- Ti2W2Cu (#8): LAK electronic DOS in a window of about ±0.2 eV centered on the Fermi energy 0.892 states/eV per atom
- MoReSe4 (#187): r2SCAN+rVV10 electronic DOS in a window of about ±0.2 eV centered on the Fermi energy 0.390 states/eV per atom, spin polarization around the Fermi energy 61.97 %, maximum atom-resolved spin moment 0.828 Bohr magnetons
- half-Heusler PdMnSb: DFT (PBE) electronic DOS in a window of about ±0.2 eV centered on the Fermi energy 0.308 states/eV per atom, avg. Fermi velocity vF 7.462 10⁵ m/s, spin polarization around the Fermi energy 48.80 %, maximum atom-resolved spin moment 3.925 Bohr magnetons; vs measured: ordered moment = 3.95 μB (half-Heusler, for Mn, spin moment only, XMCD sum rules)
- ordered NiPtGe0.5Si1.5 (#6): RPBE (remark: doubtful: the k-mesh, or the interpolation on it, may be too coarse) electronic DOS in a window of about ±0.2 eV centered on the Fermi energy 0.305 states/eV per atom
- FeCS3 (R-3c): DFT (PBEsol) electronic DOS in a window of about ±0.2 eV centered on the Fermi energy 0.478 states/eV per atom
- LiAg2Tl (#139), using the LiPd2Tl cell parameters: DFT (PBEsol) electronic DOS in a window of about ±0.2 eV centered on the Fermi energy 0.269 states/eV per atom, avg. Fermi velocity vF 12.38 10⁵ m/s
- SnCdSe2 (#123): r2SCAN meta-GGA electronic DOS in a window of about ±0.2 eV centered on the Fermi energy 0.170 states/eV per atom
- Sn2Si2CGe3 (#160), (0001) biaxial strain, ε = -2%: DFT (PBEsol) electronic DOS in a window of about ±0.2 eV centered on the Fermi energy 0.119 states/eV per atom, E_strain 9.551 meV per atom, mean in-plane normal stress in the tension-positive convention -3.561 GPa
- Ti2ZnN2 (#99): revPBE electronic DOS in a window of about ±0.2 eV centered on the Fermi energy 0.508 states/eV per atom
- Ag (Fm-3m), -2% uniaxial strain along [001]: DFT (PBEsol) electronic DOS in a window of about ±0.2 eV centered on the Fermi energy 0.262 states/eV per atom, avg. Fermi velocity vF 14.23 10⁵ m/s, E_strain 0.396 meV per atom, tension-positive uniaxial stress -0.899 GPa
- Ag3Cu2NiSn2 (Pm), +4.5% biaxial strain in the (001) plane, other dimensions held: DFT (PBE) electronic DOS in a window of about ±0.2 eV centered on the Fermi energy 0.379 states/eV per atom
- B2 SiRu, (001) biaxial strain, ε = -1.6%: AM05+SOC electronic DOS in a window of about ±0.2 eV centered on the Fermi energy 0.110 states/eV per atom, E_strain 12.47 meV per atom, mean in-plane normal stress in the tension-positive convention -10.34 GPa
- CrMoN2 (#187): DFT (PBEsol) (remark: not the ground state) electronic DOS in a window of about ±0.2 eV centered on the Fermi energy 0.630 states/eV per atom, avg. Fermi velocity vF 2.746 10⁵ m/s, spin polarization around the Fermi energy 39.23 %, maximum atom-resolved spin moment 0.873 Bohr magnetons
- tetragonal WSi2 (#139), (001) biaxial strain, ε = -3.6%: DFT (PBEsol) electronic DOS in a window of about ±0.2 eV centered on the Fermi energy 0.112 states/eV per atom, E_strain 62.70 meV per atom, mean in-plane normal stress in the tension-positive convention -21.98 GPa
- IrO2 (#136): optB88-vdW electronic DOS in a window of about ±0.2 eV centered on the Fermi energy 0.515 states/eV per atom
- Mn2PtPd (Pmmm): DFT (PBEsol) (remark: not the ground state) electronic DOS in a window of about ±0.2 eV centered on the Fermi energy 0.399 states/eV per atom, spin polarization around the Fermi energy -28.52 %, maximum atom-resolved spin moment 3.957 Bohr magnetons; vs measured: Mn2PtPd (L1_0 (CuAu-I type), Pt/Pd disordered, P4/mmm): ordered moment = 4.093 μB (for Mn, 296 K, neutron powder diffraction)
- T′-La2CuO4: revTPSS (remark: doubtful) electronic DOS in a window of about ±0.2 eV centered on the Fermi energy 0.107 states/eV per atom
- Mn3NiC (#123): DFT (PBEsol) (remark: doubtful) electronic DOS in a window of about ±0.2 eV centered on the Fermi energy 0.662 states/eV per atom, spin polarization around the Fermi energy 56.06 %, maximum atom-resolved spin moment 3.541 Bohr magnetons
- ZnGePAs (#160), biaxially strained by +2% in the (0001) plane, cell otherwise fixed: vdW-DF-cx electronic DOS in a window of about ±0.2 eV centered on the Fermi energy 0.235 states/eV per atom, avg. Fermi velocity vF 4.197 10⁵ m/s
- omega-phase Ti: vdW-DF electronic DOS in a window of about ±0.2 eV centered on the Fermi energy 1.022 states/eV per atom
- Ag4CuAuIn2 (#25), using the Ag4CuNiIn2 cell parameters: r2SCAN meta-GGA electronic DOS in a window of about ±0.2 eV centered on the Fermi energy 0.285 states/eV per atom
- Re5Ni (#65), at a pressure of 7.5 GPa: DFT (PBEsol) electronic DOS in a window of about ±0.2 eV centered on the Fermi energy 0.762 states/eV per atom
- Cu6InBi (Pmm2), +1.2% biaxial strain in the (001) plane: DFT (PBEsol) electronic DOS in a window of about ±0.2 eV centered on the Fermi energy 0.300 states/eV per atom
- TaMoSe4, ultrathin sheet, uniaxial ΔL/L0 = -2% along the in-plane direction orthogonal to a shortest lattice vector: r2SCAN meta-GGA electronic DOS in a window of about ±0.2 eV centered on the Fermi energy 0.490 states/eV per atom, E_strain 4.534 meV per atom, in-plane uniaxial stress (+ tensile, − compressive) -2.014 N/m